First-principles data

Crystal & Symmetry & Case & Functional & Remark & Result & lab value \\
\hline
manganese pyrovanadate & C2/m & $\mathrm{v_{Mn}}^{0}$ center, 33-atom simulation cell & PBEsol & - & total spin magnetic moment of the cell 23 μB; maximum local spin moment 3.655 μB & - \\
indium monotelluride & P$\bar{6}$m2 & 2D sheet, 2 layers thick & PBEsol & - & E$_{vac}$ − E$_{CBM}$ 4.18 eV & - \\
GeSSe & P3m1 & - & LDA & - & ΔH$_{f}$ -0.24 eV atom⁻¹ & - \\
GaAl$_{5}$As$_{5}$P & Pmm2 & - & PET-OMat-S (machine-learned potential) & - & bulk modulus 68 GPa & - \\
ordered Sn$_{0.5}$Ge$_{0.5}$O$_{2}$ & I4$_{1}$md & (110) surface, 9.4 Å slab & PBEsol & - & VBM depth below vacuum 8.01 eV & - \\
Nb$_{2}$WCrN$_{2}$ & P4mm & (110) surface, 8.7 Å slab & PBE & doubtful & average nearest-neighbor distance 2.077 Å; slab thickness between the outermost nuclei 6.923 Å; minimum interatomic distance 1.935 Å & - \\
SnSi$_{5}$ & I$\bar{4}$m2 & - & PBEsol & - & calculated smallest direct gap 0.208 eV & - \\
delta′-LiAl3 & Pm-3m & (111) surface, 7.0 Å film & PBE+D3(BJ) & doubtful & N(E) within ~0.2 eV of E$_{F}$ 0.441 states/eV per atom & - \\
tungsten & Im$\bar{3}$m & (111) surface, 6.4 Å slab & PBEsol & - & work function Φ 4.17 eV & work function 4.6 eV ((111) face, clean substrate before CO adsorption) \\
Ti$_{2}$InN$_{3}$ & P$\bar{3}$m1 & (10$\bar{1}$0) surface, 5.3 Å slab & PBE & - & VBM depth below vacuum 5.43 eV & - \\
SnHfO3 & R-3 & sheet, 2 layers & rev-vdW-DF2 & - & average nearest-neighbor distance 2.102 Å; thickness between the outermost atoms 11.31 Å; mean interlayer d-spacing 6.886 Å & - \\
tetradymite-type Sb2SeTe2 & R-3m & sheet, 3 layers & HSE06 & - & calculated bandgap energy 0.43 eV & bulk Sb2SeTe2 (R-3m): band gap 0.34 eV (296 K, optical transmission) \\